First-principles data

Pd5Pt3Ge4Si4 (space group Pm) was studied in r2SCAN meta-GGA (remark: doubtful: it includes the strain energy of another functional's geometry), where its formation enthalpy equals -0.52 eV atom⁻¹.
Within DFT-LDA, a nanosheet of GeSb2Te4 (space group R3m, No. 160) (1-layer slab) is found to have a formation enthalpy of -0.05 eV atom⁻¹.
Within MACE-MPA-0 (machine-learned potential), Li2BiNbO6 (space group R-3) is found to have a formation enthalpy of -1.97 eV atom⁻¹.
A nanosheet of HfPtSe4 was studied in DFT (PBE), where its formation enthalpy equals -0.81 eV atom⁻¹.
Within PBEsol+D3, ordered Mg0.5Cd0.5Cl2 (space group C2/m, No. 12) is found to have a formation enthalpy of -1.65 eV atom⁻¹.
Within DFT (PBE), SSeTe4Zn6 (space group C222, No. 21) is found to have a formation enthalpy of -0.53 eV atom⁻¹.
Within MACE-MPA-0 (machine-learned potential), Na2O4Se (space group Fddd, No. 70) is found to have a formation enthalpy of -1.51 eV atom⁻¹. In experiments on it, the formation enthalpy is -1066 kJ/mol (powder).
A sheet of WMoS4 (space group Pm) (1 layer) was studied in DFT (PBE) (remark: doubtful: it includes the strain energy of another functional's geometry), where its formation enthalpy equals -0.86 eV atom⁻¹.